Calculated properties

When 1T-PdSe2 in P-3m1 (at 10 GPa) is calculated with HSE12s, the mean atomic volume is 17.7 Å³ per atom. Measurements on PdSe2 (Pbca) at ambient pressure find a volume of 21.20 Å³/atom (diffraction).
When KVCl3 in #194 is calculated with HSE (remark: not the ground state; without LO-TO splitting), the highest phonon wavenumber at q = 0 (without LO–TO splitting) is 333 cm^-1.
We ran r²SCAN on Ge6SiC in P3m1 (+0.75% biaxial strain in the (0001) plane) and found that its mean atomic volume is 20.0 Å³ per atom.
We ran PET-OMat-S (machine-learned potential) on Cd4S2SeTe in #12 and found that its lowest Γ-point phonon frequency excluding acoustic modes (imaginary reported as negative) is -39.44 cm^-1.
We ran PBEsol+DMFT on La2Ni2AsSb in #38 and found that its largest lasting magnetic moment of any d shell in the paramagnetic regime is 0.050 μB, its maximum instantaneous local moment of a d shell is 0.991 μB and its quasiparticle mass enhancement is 1.126.
When MnPtH6 in #148 is calculated with r2SCAN+rVV10, the hole effective mass mh* harmonically averaged over directions is 0.458 m_e and the largest local spin magnetic moment μ_spin is 4.108 μB.
We ran PBE0 on Ca4OS3 in #31 (+1.2% shear strain between [100] and [010]) and found that its calculated direct gap Eg,dir is 4.582 eV, its energy difference ΔE with respect to the unstrained lattice is 0.048 meV atom⁻¹ and its tangential stress is 0.050 GPa.
When CsRbPtH2 in #160 is calculated with GGA-PBEsol, the mean atomic volume is 28.8 Å³ per atom.
We ran r2SCAN+rVV10 on Hg2Zn3S2Te3 in R3m (-1% biaxial strain in the (10-10) plane) and found that its energy difference ΔE with respect to the unstrained lattice is 1.387 meV atom⁻¹ and its average of the two in-plane principal stresses (tension taken as positive) is -0.844 GPa.
When Zr2Ag2GaAl in #187 is calculated with LDA, the electronic DOS in a window of about ±0.2 eV centered on the Fermi energy is 0.835 states/eV per atom.
We ran TM on Ti4TaWAl6 in #12 and found that its mean atomic volume is 15.7 Å³ per atom.
When SrCa3Ge2O8 in #6 is calculated with HSE, the calculated direct gap Eg,dir is 4.598 eV.